Computed values

Compound & Space group & Case & Theory & Remark & Result & observed \\
\hline
delafossite AgAlO$_{2}$ & R$\bar{3}$m & - & r2SCAN & - & a-axis lattice thermal conductivity at 300 K (r2SCAN, phonon BTE) 45.93 W m⁻¹ K⁻¹; phonon thermal conductivity along b at 300 K from r²SCAN Boltzmann transport calculations 45.93 W m⁻¹ K⁻¹; lattice contribution to the c-axis thermal conductivity at 300 K from Boltzmann transport theory at the r2SCAN level 37.38 W m⁻¹ K⁻¹; phonon mean-free-path at a normalised accumulated thermal conductivity of 0.5 at 300 K (Peierls–Boltzmann equation, r²SCAN) 47.7 nm; Tr(κ$_{L}$)/3 of the isotopically pure material at 300 K (BTE, r2SCAN functional) 43.55 W m⁻¹ K⁻¹; relative weight of four-phonon processes in the scattering of heat-conducting phonons at 300 K (r2SCAN Boltzmann transport) 12.7 % & - \\
orthorhombic LaYO$_{3}$ & Pnma & - & DD-r2SCANH with spin-orbit coupling & - & minimum direct energy gap less the fundamental gap with the dielectric-dependent hybrid DD-r²SCANH 0.02 eV & - \\
CdIn$_{4}$As$_{4}$Se & R3m & - & r2SCAN+rVV10 & - & a-axis lattice thermal conductivity at 300 K (r2SCAN, phonon BTE) 10.82 W m⁻¹ K⁻¹; phonon thermal conductivity along b at 300 K from r²SCAN Boltzmann transport calculations 10.82 W m⁻¹ K⁻¹; lattice contribution to the c-axis thermal conductivity at 300 K from Boltzmann transport theory at the r2SCAN level 8.18 W m⁻¹ K⁻¹; phonon mean-free-path at a normalised accumulated thermal conductivity of 0.5 at 300 K (Peierls–Boltzmann equation, r²SCAN) 178.6 nm; Tr(κ$_{L}$)/3 of the isotopically pure material at 300 K (BTE, r2SCAN functional) 10.01 W m⁻¹ K⁻¹; relative weight of four-phonon processes in the scattering of heat-conducting phonons at 300 K (r2SCAN Boltzmann transport) 22.5 % & - \\
Ba$_{3}$Ti$_{2}$O$_{7}$ & I4/mmm & - & r2SCANh & - & calculated minimum direct band gap 3.19 eV; calculated E$_{g}$^SOC 3.13 eV; ρ 6.06 g cm⁻³; decomposition energy (negative if stable) 7 meV/atom & - \\
ordered AgAlSe$_{0.5}$S$_{1.5}$ & C2 & temperature: 300 & HSE06 & - & lattice part of the thermal conductivity parallel to c at 300 K (Boltzmann transport theory, HSE06 hybrid DFT) 1.38 W m⁻¹ K⁻¹ & - \\
GdBiV$_{2}$O$_{8}$ & I$\bar{4}$m2 & - & HSE06 & - & calculated band gap E$_{g}$ 4.25 eV & GdBiV2O8 (alloy, I41/amd): band gap = 2.6 eV (diffuse reflectance) \\
BiTeO4 & Cc & - & HSE06 & - & calculated minimum direct band gap 3.90 eV & - \\
Zn$_{2}$AlO$_{2}$N & Cmc2$_{1}$ & - & HSE06 & - & magnetization M 0.00 μB/atom & - \\
ordered PbSe$_{0.5}$S$_{0.5}$ & R$\bar{3}$m & temperature: 600, bands: hse06, doping: 20 & Boltzmann transport with scattering in proportion to the density of states (r2SCAN's bands fitted to HSE06's, with spin-orbit coupling) & - & thermoelectric power for 10²⁰ electrons/cm³ at 600 K assuming a relaxation time inversely proportional to the density of states -32 μV K⁻¹; Seebeck coefficient at 600 K and a hole concentration of 10²⁰ cm⁻³ (scattering rate proportional to the DOS) 27 μV K⁻¹ & - \\
ordered Ga$_{0.2}$Al$_{0.8}$Sb & Imm2 & - & Boltzmann equation in the hybrid HSE06 & - & coherence fraction κ$_{C}$/κ$_{L}$ at 300 K (HSE06, BTE) 0.46 %; lattice thermal conductivity anisotropy ratio κ$_{max}$/κ$_{min}$ at 300 K (BTE, HSE06) 1.32; lowest directional lattice thermal conductivity at 300 K from the Boltzmann transport equation with HSE06 33.96 W m⁻¹ K⁻¹; average phonon linewidth as a percentage of frequency at 300 K from a BTE calculation at the HSE06 level 0.29 %; HSE06-BTE ⟨κ$_{l}$⟩ at 300 K 39.33 W m⁻¹ K⁻¹; HSE06 mean lattice thermal conductivity κ$_{lat}$ at 300 K including boundary scattering in 20 nm grains 3.98 W m⁻¹ K⁻¹ & - \\
Ba$_{2}$FeUO$_{6}$ & Fm$\bar{3}$m & - & Boltzmann equation in r2SCAN+U & - & relative contribution of phonon coherences to the lattice thermal conductivity at 300 K (BTE, r2SCAN+U) 8.23 %; mean relative phonon linewidth at 300 K (r2SCAN+U) 2.5 % & - \\
scheelite-type ZrSiO$_{4}$ & - & - & HSE06 & - & calculated band gap E$_{g}$ 5.98 eV & ZrSiO4 (I41/amd): band gap = 7.1 eV (estimate from synchrotron-excited luminescence spectra) \\
Zn$_{3}$BeS$_{4}$ & I$\bar{4}$2m & temperature: 300, mass of: Be, mass: 65.4 & Boltzmann equation in r2SCAN, with Be's mass set to 65.4 & - & wave-like tunneling fraction of the lattice thermal conductivity at 300 K from the Boltzmann transport equation in r2SCAN with the mass of one element altered 0.66 %; four-phonon scattering fraction for heat-carrying modes at 300 K from the Boltzmann transport equation with r2SCAN and an altered atomic mass for one element 11.8 %; mean free path Λ$_{50}$ at which the normalized cumulative κ$_{lat}$ reaches 0.5 (r²SCAN BTE, one element's mass modified, T = 300 K) 280.1 nm; r2SCAN phonon thermal conductivity in the a direction at 300 K from Boltzmann transport theory with one element's mass artificially altered 27.01 W m⁻¹ K⁻¹; b-direction κ$_{ph}$ at 300 K from the Peierls–Boltzmann equation at the r²SCAN level, with one element assigned a different atomic mass 27.01 W m⁻¹ K⁻¹; κ$_{L}$ along c at 300 K (r2SCAN BTE, mass of one atomic species changed) 28.02 W m⁻¹ K⁻¹ & - \\
Pd$_{8}$In$_{2}$Sb & P4/mmm & - & the bands' velocities (r2SCAN, with PBEsol's spin-orbit correction) & - & bare plasma frequency from the r2SCAN functional, after any correction for spin-orbit effects 4.13 eV & - \\
Ga$_{4}$SnSb$_{2}$Se & I$\bar{4}$2m & - & r2SCAN+rVV10 & - & ρ 5.43 g cm⁻³; decomposition energy (negative if stable) 46 meV/atom; cohesive energy 3.20 eV/atom & - \\
Sr2Pt4ZnSi3 & P-4m2 & - & r2SCAN & - & atomic volume 18.6 A^3/atom & - \\
La$_{2}$MnZrO$_{6}$ & P2$_{1}$/c & - & r2SCAN+U & without scattering by spins & r2SCAN+U phonon thermal conductivity in the a direction at 300 K from Boltzmann transport theory 3.00 W m⁻¹ K⁻¹; lattice contribution to the thermal conductivity along b at 300 K (Peierls–Boltzmann equation, r2SCAN with a Hubbard U correction) 2.49 W m⁻¹ K⁻¹; κ$_{ph}$ ∥ c (300 K, BTE, r2SCAN with Hubbard U) 2.78 W m⁻¹ K⁻¹; largest eigenvalue of κ$_{lat}$ (r2SCAN+U, phonon BTE, T = 300 K) 3.03 W m⁻¹ K⁻¹; r2SCAN+U BTE mean phonon thermal conductivity at 300 K neglecting phonon-isotope scattering 2.76 W m⁻¹ K⁻¹ & - \\
AlCu$_4$Pr & Cmmm, No. 65 & (110) surface & r2SCAN & - & surface formation energy 1.37 J/m^2 & - \\
orthorhombic perovskite BiInO$_{3}$ & Pna2$_{1}$ & - & r2SCAN & - & enthalpy of formation -1.54 eV/atom & - \\
Mn5Fe5Ga2 & C2/m & - & r2SCAN & - & ρ 7.36 g cm⁻³; decomposition energy (negative if stable) 103 meV/atom; cohesive energy 3.77 eV/atom; D(E$_{F}$) 0.52 per eV per atom & - \\
wurtzite-derived orthorhombic ZnSnN$_{2}$ & Pna2$_{1}$ & - & HSE06 & - & electron complexity factor (HSE06) 0.9; m$_{e}$* (HSE06, lightest direction) 0.12 m_0; largest principal electron effective mass (HSE06) 0.14 m_0; HSE06 minimum direct CB1–CB2 splitting near the CBM 2.73 eV; assured N$_{v}$*K* for electrons (HSE06) 0.9; assured electron DOS mass m$_{de}$ calculated with the HSE06 hybrid functional 0.12 m_0 & - \\
CsTlCaO$_{3}$ & Cmcm & - & r2SCAN0 & - & high-frequency dielectric constant 3.59; minimum optical phonon frequency at q = 0 38 1/cm; highest zone-centre vibrational frequency including the LO shift 656 1/cm & - \\
Mg$_{3}$NiO$_{4}$ & Pm$\bar{3}$m & - & harmonic phonons in HSE06 (as a correction to r2SCAN's, with PBEsol+U's Born charges) & - & 1D u$_{rms}$ (O, 298 K, HSE06) 0.063 Å; average vibrational frequency of oxygen atoms with the HSE06 hybrid functional 445 1/cm & - \\
GaAl3N4 & Pm & - & r2SCAN & - & lattice thermal conductivity along the most conductive direction at 300 K (r2SCAN) 174.80 W m⁻¹ K⁻¹ & - \\
Nd$_{3}$Cu$_{3}$Sb$_{4}$ & I$\bar{4}$3d & - & DD-r2SCANH & 4f levels left out & minimum direct energy gap less the fundamental gap with the dielectric-dependent hybrid DD-r²SCANH 0.08 eV & - \\
As$_{2}$Te$_{2}$Se & R$\bar{3}$m & temperature: 900, carriers: electrons, doping: 19 & strained cells' stresses (r2SCAN+D4) & - & longitudinal modulus M passed to AMSET 62 GPa & - \\
chalcopyrite AgInSe$_{2}$(110) slab & - & - & r2SCAN+rVV10 & - & ionization energy 5.85 eV & - \\
Heusler Co$_{2}$ZrSn & Fm$\bar{3}$m & - & r2SCAN & - & magnetization M 0.50 μB/atom & saturation moment per atom = 0.378 μB (L2_1) \\
CdHfO$_{3}$ & Pnma & - & r2SCAN & - & ε$_{elec}$ from r2SCAN 4.70 & - \\
CoBe$_{2}$(210) slab & Fd$\bar{3}$m & - & r2SCAN & - & surface formation energy 2.84 J/m^2 & - \\
hexagonal V$_{2}$N & - & - & r2SCAN & - & shear modulus 151 GPa; Young's modulus of elasticity 385 GPa & - \\
Y$_{4}$Ir$_{7}$Ge$_{6}$ & Im$\bar{3}$m & - & the Boltzmann equation for a metal (r2SCAN, scaled by Ziman's formula, with PBEsol's spin-orbit correction) & - & r2SCAN Ziman electron-phonon resistivity at 77 K, SOC-corrected where applicable 7.81 uOhm cm & - \\